Simulation summary

## spinel ZnSc2O4
evGW0 results
calculated band-gap energy: 5.98 eV

## Sr3InP3 in Pnma
DFT-HSE06 results
calculated band-gap energy: 1.47 eV

## Tm3Cu4Ge4 in Immm
DFT-r2SCAN results
remark: 4f levels left out
calculated band-gap energy: 0.00 eV

## B33 HfNi in Cmcm
DFT-r2SCAN results
calculated band-gap energy: 0.00 eV

## orthorhombic CaSnO3
HSE06 with spin-orbit coupling results
calculated band-gap energy: 4.18 eV
experimental value: band gap 4.4 eV (orthorhombic perovskite)

## Sr2P2Se6 in P21/c
DFT-HSE06 results
calculated band-gap energy: 3.23 eV

## inverse perovskite LiBaH3
DFT-HSE06 results
calculated band-gap energy: 3.26 eV

## KLaO2 in R-3m
DFT-HSE06 results
calculated band-gap energy: 5.24 eV

## Ba2Ir3O8 in C2/m
DFT-r2SCAN results
calculated band-gap energy: 0.27 eV

## LaScO3 in Imma
r2SCAN+rVV10 results
calculated band-gap energy: 4.54 eV
experimental value: LaScO3 (Pnma): band gap 6.0 eV (onset of optical conductivity)

## InSiS3 in P-31m
DFT-HSE06 results
calculated band-gap energy: 2.56 eV

## Sc4GeN3 in P6_3/mmc
DFT-HSE06 results
calculated band-gap energy: 0.00 eV

## ordered Rb0.5K0.5S in P-62m
DFT-HSE06 results
calculated band-gap energy: 2.66 eV

## Mg3Se2S in Cc
DFT-HSE06 results
calculated band-gap energy: 3.85 eV

## ordered K0.5Li0.5FeSi2O6 in C2
r2SCAN+U results
calculated band-gap energy: 2.97 eV

## Cs2Li3GaO4 in Ibam
DD-RSH-CAM with spin-orbit coupling results
calculated band-gap energy: 7.39 eV

## BaSi(PO4)2 in C2/m
DFT-HSE06 results
calculated band-gap energy: 7.40 eV

## HgBeSe2 in I-42d
DFT-HSE06 results
calculated band-gap energy: 1.90 eV

## BaSrMgTeO6 in F-43m
DFT-HSE06 results
calculated band-gap energy: 4.18 eV

## Rh2FeGa in Fm-3m
DFT-r2SCAN results
calculated band-gap energy: 0.00 eV

## beta-VTeO4
DFT-HSE06 results
calculated band-gap energy: 3.49 eV

## LiC5H3O4N2·H2O in P1
DFT-HSE06 results
calculated band-gap energy: 4.19 eV

## Cu2ZnGeSe2S2 in Pmn2_1
DFT-HSE06 results
calculated band-gap energy: 1.45 eV
experimental value: Cu2ZnGeSe2S2 (alloy, I-4): band gap 1.69 eV (film, external quantum efficiency edge)

## Cu4MnSe4 in C2/m
DFT-HSE06 results
calculated band-gap energy: 0.00 eV

## Sc2Cu2In in P4/mbm
DFT-HSE06 results
calculated band-gap energy: 0.00 eV

## Fe2WO6 in P42/mnm
r2SCAN+U results
calculated band-gap energy: 2.30 eV

## β-PtO2
DFT-HSE06 results
calculated band-gap energy: 2.05 eV
experimental value: PtO2 (P-3m1): band gap 1.8 eV (nanostructure, quoted from Jin et al.)

## Sc2O2S in P6_3/mmc
DFT-HSE06 results
calculated band-gap energy: 3.18 eV

## FeSbO4 in Cmmm
DFT-HSE06 results
calculated band-gap energy: 3.28 eV

## BaCa2Sb2 in P-3m1
DFT-HSE06 results
calculated band-gap energy: 1.73 eV

## Mg6SeS5 in C2/m
DFT-HSE06 results
calculated band-gap energy: 3.53 eV

## AgCu2PSe4 in I-42m
DD-r2SCANH with spin-orbit coupling results
calculated band-gap energy: 1.02 eV